Simulation summary

NiTi₂ in I4/mmm was studied in MACE-MPA-0 (machine-learned potential), where its volume equals 15 Å³ per atom. In the lab, NiTi2 (Fd-3m) shows a volume of 14.94 Å³/atom (diffraction).
Within r2SCAN+D3(BJ), HfS₂Te₂Zr in Cm (remark: doubtful: the gap is so narrow that the bands may be crossed or inverted) is found to have a calculated band gap of 0.0 eV.
zinc-blende BP in F-43m was studied in vdW-DF3-opt2, where its calculated smallest direct gap equals 3.448 eV. Experimentally, BP (F-43m) has a smallest direct gap of 4.25 eV (film, photo- and electroreflectance).
AlInSeTe₃Zn in P1 was studied in DFT-PBEsol (remark: doubtful), where its electron effective mass equals 0.13 electron masses.
Within DFT (LDA), H₂LaO₂Y in P4̄m2 (1/1 SL) is found to have a formation energy of -2.5 eV per atom.
Within DFT (LDA), AuInMg in F4̄3m is found to have a volume of 21 Å³ per atom.
Within DFT-PBEsol, As₄In₅Sb in I4̄ is found to have a bulk modulus of 53 GPa.
F₂O₆P₂Te in P3̄ (-1% isotropic strain within the (0001) plane) was studied in rVV10, where its volume equals 14 Å³ per atom.
Within PET-MAD-S 1.6 (machine-learned potential), HgPb₂Sn₂Te₅ in Cm is found to have a bulk modulus of 29 GPa.
Within PET-OMat-S (machine-learned potential), Al5P4As in I-4 is found to have a formation energy of -0.6 eV per atom.
CuHfNiRh in Pmmm (-1.6% isotropic strain within the (001) plane) was studied in DFT-HSE06, where its calculated band gap equals 0.0 eV.
Mg4HgS2Se3 in R3m was studied in DFT-HSE06, where its calculated band gap equals 1.7 eV.